{"compound": "WCoNi2", "space_group": "I4/mmm", "method": "DFT (PBEsol)", "mean atomic volume [Å³/atom]": 11.4}
{"compound": "Ti3Al", "space_group": "No. 194", "method": "DFT (PBEsol)", "mean atomic volume [Å³/atom]": 16.1, "lab value": "volume 16.72 Å³/atom (300 K, diffraction)"}
{"compound": "Hf4Si2CP", "space_group": "P-3m1", "method": "SevenNet-0 (machine-learned potential)", "mean atomic volume [Å³/atom]": 17.0}
{"compound": "FeTeCl7", "space_group": "No. 1", "system": "8 GPa", "method": "rev-vdW-DF2", "mean atomic volume [Å³/atom]": 21.3, "lab value": "FeTeCl7 (P1) at ambient pressure: volume 29.35 Å³/atom (diffraction)"}
{"compound": "Co5Al", "space_group": "P4/mmm", "method": "PET-OMat-S (machine-learned potential)", "mean atomic volume [Å³/atom]": 11.3}
{"compound": "TeAsCl", "space_group": "P3m1", "method": "rev-vdW-DF2", "mean atomic volume [Å³/atom]": 26.8}
{"compound": "Pb3CdSe4", "space_group": "P4/mmm", "system": "-2% biaxial strain in the (100) plane", "method": "DFT (PBEsol)", "mean atomic volume [Å³/atom]": 26.4}
{"compound": "MgAlSc8Cd2Zn4", "space_group": "No. 10", "method": "DFT (PBEsol)", "mean atomic volume [Å³/atom]": 19.5}